Computed values

Zr2Rh4NiPd in No. 65 was studied in PBEsol, where its volume equals 15 Å³/atom.
Within PET-OMAD-S (machine-learned potential), Rh2ZnPdBi8 in No. 65 is found to have a volume of 26 Å³/atom.
Within r2SCAN, CaPtGa6 in No. 123 (+1% equibiaxial strain in (001)) is found to have a volume of 19 Å³/atom.
Within r2SCAN, Zr3In in No. 194 is found to have a volume of 22 Å³/atom. When Zr3In (Pm-3m) is measured, the volume is 22.18 Å³/atom (diffraction).
LaB4C4 in P-6m2 (-1.2% biaxial strain in the (0001) plane) was studied in LDA, where its volume equals 12 Å³/atom.
PdSn in No. 62 (-1.6% [010] uniaxial strain) was studied in PBEsol, where its volume equals 19 Å³/atom. In the lab, unstrained PdSn (Pnma) shows a volume of 18.74 Å³/atom (diffraction).
87R-SiC in No. 160 (-2.4% equibiaxial strain in (11-20)) was studied in r2SCAN, where its volume equals 10 Å³/atom. In the lab, unstrained SiC (R3m) shows a volume of 10.36 Å³/atom (diffraction).
Li6MoO6 in No. 148 was studied in PET-MAD-S 1.6 (machine-learned potential), where its volume equals 9 Å³/atom.
Within PBEsol, MnCu2 in No. 11 is found to have a volume of 12 Å³/atom.
Within HSE06, Na2AlScTe4 in No. 10 is found to have a volume of 28 Å³/atom.
Within HSE06, MoNiAg2Al6 in No. 38 (-1% [100] uniaxial strain) is found to have a volume of 15 Å³/atom.
Ba2TiTaO6 in No. 225 was studied in r2SCAN, where its volume equals 13 Å³/atom.
Within r²SCAN+D4, purple gold (AuAl2) is found to have a volume of 18 Å³/atom. As measured, it has a volume of 18.00 Å³/atom (diffraction).
Within HISS, Ba2ScBiN6 in No. 123 (+2.4% [110] uniaxial strain) is found to have a volume of 16 Å³/atom.
Within PBEsol, ordered CuS0.75Se0.25 in No. 115 is found to have a volume of 18 Å³/atom.
MgZn5S6 in No. 156 was studied in MACE-MPA-0 (machine-learned potential), where its volume equals 21 Å³/atom.
CIN in No. 160 (under 4 GPa) was studied in r²SCAN+D3(BJ)-ATM+SOC, where its volume equals 20 Å³/atom.
WSiC2 in No. 160 was studied in PET-MAD-S 1.6 (machine-learned potential), where its volume equals 11 Å³/atom.
Within MS2, fcc Fe in Fm-3m (remark: doubtful: the cell isn't fully relaxed) is found to have a volume of 11 Å³/atom. When Fe (Fm-3m) is measured, the volume is 11.89 Å³/atom (diffraction).
Within LDA, Ti2PtNiGe2 in No. 160 is found to have a volume of 16 Å³/atom.
Within HSE06, NbAu in No. 123 (+2% equibiaxial strain in (001)) is found to have a volume of 18 Å³/atom.
PtCo3Al4 in No. 229 was studied in LDA, where its volume equals 12 Å³/atom.
Within r2SCAN, Ga2BPAs2 in No. 44 is found to have a volume of 19 Å³/atom.
TaTiSi3C5 in No. 8 (-1% [001] uniaxial strain) was studied in PBEsol, where its volume equals 12 Å³/atom.